{"compound": "Ga2InPdLa", "space_group": "Imm2", "method": "SevenNet-l3i5 (machine-learned potential)", "mean atomic volume [Å³ per atom]": 22.0}
{"compound": "Ga6P3AsSb2", "space_group": "P3m1", "method": "DFT-HSE06", "mean atomic volume [Å³ per atom]": 23.5}
{"compound": "Mg2Cd5Te7", "space_group": "R3m", "system": "uniaxial strain ε = -0.8% along [0001]", "method": "DFT-PBEsol", "mean atomic volume [Å³ per atom]": 34.0}
{"compound": "Ga2Al2S5Se", "space_group": "C2", "system": "-1.5% isotropic strain within the (001) plane", "method": "DFT-r2SCAN", "mean atomic volume [Å³ per atom]": 17.8}
{"compound": "ilmenite-type SnZnO3", "space_group": "R-3", "system": "uniaxial strain ε = -1% along [0001]", "method": "rigid-ion Morse (force field)", "mean atomic volume [Å³ per atom]": 11.2}
{"compound": "CdCu2Pd4Y", "space_group": "R-3m", "method": "PET-OMAD-S (machine-learned potential)", "mean atomic volume [Å³ per atom]": 15.6}
{"compound": "PbHg4S5", "space_group": "I4/mmm", "system": "at 0.5 GPa", "method": "DFT-r2SCAN", "mean atomic volume [Å³ per atom]": 22.1}
{"compound": "Na2CsP", "space_group": "Fm-3m", "method": "MACE-MPA-0 (machine-learned potential)", "mean atomic volume [Å³ per atom]": 27.0}
{"compound": "AgCd2GaS2Se2", "space_group": "Cm", "method": "DFT-PBEsol", "mean atomic volume [Å³ per atom]": 24.4}
{"compound": "C5BCl2MnO5", "space_group": "Fdd2", "observed": "volume = 17.30 Å³/atom (173 K, diffraction)", "method": "HSE06+D3", "mean atomic volume [Å³ per atom]": 17.6}
{"compound": "Ti4AlSiC2", "space_group": "P-6m2", "method": "DFT-r2SCAN", "mean atomic volume [Å³ per atom]": 13.4}
{"compound": "Bi6Se4S2Te3", "space_group": "Cm", "method": "GFN1-xTB (tight binding)", "mean atomic volume [Å³ per atom]": 26.3}
{"compound": "PbSnS2", "space_group": "Pmmm", "method": "PET-OMat-S (machine-learned potential)", "mean atomic volume [Å³ per atom]": 26.0}
{"compound": "Ga3Co2Zr3", "space_group": "P-62m", "method": "DFT-PBEsol", "mean atomic volume [Å³ per atom]": 16.3}
{"compound": "HgSn2Pb3Te6", "space_group": "C2/m", "method": "DFT-PBEsol", "mean atomic volume [Å³ per atom]": 31.5}
{"compound": "Ag3Ti4", "space_group": "I4/mmm", "method": "GAM", "mean atomic volume [Å³ per atom]": 18.0}
{"compound": "BiPbRb", "space_group": "P63mc", "method": "DFT-r2SCAN", "mean atomic volume [Å³ per atom]": 42.8}
{"compound": "OsMoTa2", "space_group": "Fm-3m", "system": "+4.5% isotropic strain within the (111) plane", "method": "PET-OMat-S (machine-learned potential)", "mean atomic volume [Å³ per atom]": 17.4}
{"compound": "Al4Au3La2Ge", "space_group": "P-4m2", "method": "DFT-PBEsol", "mean atomic volume [Å³ per atom]": 20.2}
{"compound": "PbY3C", "space_group": "Pm-3m", "system": "+1.6% isotropic strain within the (110) plane", "method": "TM", "mean atomic volume [Å³ per atom]": 23.9}
{"compound": "Ag2Cu3Ru4", "space_group": "Imm2", "system": "P = 2 GPa", "method": "DFT-r2SCAN", "mean atomic volume [Å³ per atom]": 13.6}
{"compound": "AlZnY", "space_group": "P63/mmc", "system": "-1.2% isotropic strain within the (0001) plane", "method": "DFT-PBEsol", "mean atomic volume [Å³ per atom]": 19.8}
{"compound": "HgCdTl4Se4", "space_group": "P2/m", "method": "DFT-r2SCAN", "mean atomic volume [Å³ per atom]": 31.1}
{"compound": "PbPd", "space_group": "Cmcm", "method": "vdW-DF3-opt2", "mean atomic volume [Å³ per atom]": 22.1}